Computed values

* (001) SrCaSi surface (Pnma), film thickness 9.1 Å: LDA surface energy γ 0.76 J/m^2
* HfWVIrO8 (Pmmm): r2SCAN+rVV10 (remark: doubtful: it includes the strain energy of another functional's geometry) enthalpy of mixing ΔH<sub>mix</sub> from the Pmmm end members HfWV<sub>2</sub>O<sub>8</sub> and HfWIr<sub>2</sub>O<sub>8</sub> 48.45 meV per atom
* α-PbF2 (Pnma), (001) surface, 3.9 Å film: PBE average distance from each atom to its closest neighbor 2.323 Å, extent of the slab's atomic coordinates along the surface normal 2.163 Å, shortest interatomic contact 2.280 Å
* (100) ordered Hg<sub>0.5</sub>Zn<sub>0.5</sub>F<sub>2</sub> surface (Cmmm), film thickness 3.5 Å: LDA VBM depth below vacuum 7.38 eV
* IrWO5 (Amm2), (010) surface, 3.9 Å film: PBE D(E) averaged from about 0.2 eV below to about 0.2 eV above E<sub>F</sub> 0.254 states/eV per atom
* (11-20) ordered In<sub>0.5</sub>Ga<sub>0.25</sub>Al<sub>0.25</sub>P surface (P3m1), film thickness 8.1 Å: PBE surface energy γ 0.54 J/m^2
* InGaNAs (R3m), (11-20) surface, 7.6 Å film: PBE electron affinity 4.53 eV
* MgMnRh<sub>4</sub>O<sub>8</sub> (F-43m): HSEsol net spin moment 0.36 μB/atom
* ordered Sn<sub>0.2</sub>Si<sub>0.8</sub>C (R3m), Ga-on-Sn substitution, 1 in every 4 substituted: PET-OMat-S+D3(BJ) (machine-learned potential) energy of substitution -1.07 eV
* LiLa2RuO6 (P21/c): optB88-vdW (remark: not the ground state) largest single-site spin moment (m<sub>max</sub>) 1.792 μB [experiment: ordered moment 2.2 μB (for Ru, give or take 0.2, by neutron diffraction)]
* Ge3Si (P3m1), (11-20) surface, 6.0 Å film, hydrogen-capped: PBE γ (relative to bulk and molecular H<sub>2</sub>) 0.286 J/m^2
* ordered Ge<sub>0.25</sub>Si<sub>0.75</sub> (Pmm2), Ga-on-Si substitution (site 6 of 6), 5.56% Ga doping: PBEsol calculated E<sub>gap</sub> (HOMO-LUMO) 0.000 eV